DFT results

KLaRu2O6 (P4/mmm), -2.4% uniaxial strain along [001]
functional: DFT (PBE)
average transverse strain: 0.946 %

La2Y2N3F3 (Pm)
functional: BLYP
remark: doubtful: it includes the strain energy of another functional's geometry
formation energy from the elements: -2.57 eV per atom

chalcopyrite CuGaSe2, +2.4% biaxial strain in the (001) plane
functional: PBE+D3(BJ)
mean atomic volume: 22.4 Å3/atom
observed: unstrained CuGaSe2 (I-42d): volume = 21.76 Å³/atom (293 K, diffraction)

Zr2TiN3 (P-3m1), -1.5% biaxial strain in the (0001) plane, other dimensions held
functional: MACE-MPA-0 (machine-learned potential)
strain energy E_s: 9.658 meV atom⁻¹
⟨σ_∥⟩ (tension positive): -9.408 GPa